First-principles data

| Compound | Symmetry | Case | Theory | Calculated band gap [eV] | experiment |
|---|---|---|---|---|---|
| orthorhombic ZrSc₂Pt₃Pd₃In₃ | Imm2 | -2% biaxial strain in the (100) plane | GGA-PBEsol | 0.00 | - |
| monoclinic ordered ZnAl₀.₅Ga₀.₅PO | Pc | - | HSE06 | 2.13 | - |
| tetragonal SrNi₂As₂ | I4/mmm | +3% biaxial strain in the (100) plane, other dimensions held | r²SCAN | 0.00 | unstrained SrNi2As2 (I4/mmm): band gap = 0 eV (a metal, no gap) |
| chalcopyrite CdSnAs₂ | - | -1.5% biaxial strain in the (100) plane | LDA | 0.00 | unstrained CdSnAs2 (I-42d): band gap = 0.26 eV |
| cubic MgO₂ | - | - | HSE06 | 6.29 | MgO2 (Pa-3): optical gap = 4.41 eV (nanostructure, UV-Vis absorption) |
| rhombohedral WTe₂ | R3m | -1.5% biaxial strain in the (0001) plane | HSE06 | 1.37 | WTe2 (1T'): band gap = 0.06 eV (monolayer, film, epitaxial, approximate, spin-orbit gap, STS and ARPES) |
| monoclinic TiV | P2₁/m | - | GGA-PBEsol | 0.00 | - |
| CdGa₂O₄ spinel | - | - | TPSS | 1.82 | band gap = 3.5 eV (powder, diffuse reflectance) |
| Ba2SrAl2As4 | C2/m | on the lattice of Ba2CaAl2As4 | HSE06 | 0.72 | - |
| tetragonal ScSi₂NbO₈ | I4̄ | - | DSH+SOC | 5.42 | - |
| tetragonal MgI₂ | I4̄2d | - | HSE06 | 4.65 | - |
| hexagonal HfPt₂Ga | P6₃/mmc | +0.75% biaxial strain in the (11-20) plane | HISS | 0.00 | - |
| hexagonal CaNiCuSi | P6₃mc | - | MGGAC | 0.00 | - |
| monoclinic Ga₂Al₂Bi₃Sb | C2 | - | r²SCAN | 0.00 | - |
| trigonal La₂H₂ClI₃ | P3m1 | - | DD-PBE0 | 4.76 | - |
| trigonal Si₅C | P3m1 | -1.6% biaxial strain in the (0001) plane | HSE06 | 0.00 | - |
| orthorhombic CaZn | Cmcm | - | HSE06 | 0.00 | - |
| orthorhombic BaSi₆N₈O | Imm2 | - | LDA | 4.20 | - |
| tetragonal Y₄Ga₂O | I4/mmm | - | HSE06 | 0.00 | - |
| tetragonal CoCu₈ | I4/mmm | - | r²SCAN | 0.00 | - |
| Sr2Al2Si2PN5 | P1 | - | HSE06 | 3.82 | - |
| hexagonal CsRbNaP | P6₃mc | - | r²SCAN | 0.71 | - |
| monoclinic Rb₂BiSbO₄ | C2 | -3% uniaxial strain along [100] | HSE06 | 3.05 | - |
| cubic Ba₂ScAsO₆ | Fm3̄m | - | GW (G₀W₀@HSE06) | 5.64 | - |
| tetragonal Zr₂Co | I4/mcm | - | LAK | 0.00 | band gap = 0 eV (a metal, no gap) |
| hexagonal SrAlSn | P6̄m2 | - | HSE06 | 0.00 | - |
| monoclinic CdMgZnSSe₂ | Cc | +1.5% uniaxial strain along [010], other dimensions held | HSE06 | 2.59 | - |
| rhombohedral Sr₂PtPd₃ | R3̄m | - | r²SCAN+SOC | 0.00 | - |
| tetragonal AgGa₃As₂Te₂ | P4̄m2 | - | HSE06 | 0.73 | - |
| tetragonal Ta₂Pd | P4/nmm | +0.75% shear strain between [001] and [100] | HSE06 | 0.00 | - |
| monoclinic RbLiCd₃O₄ | Cm | +1% uniaxial strain along [010] | PBEsol+D3 | 0.73 | - |
| monoclinic Fr₆H₂BrCl₃ | Cm | +3% biaxial strain in the (100) plane | r²SCAN | 3.04 | - |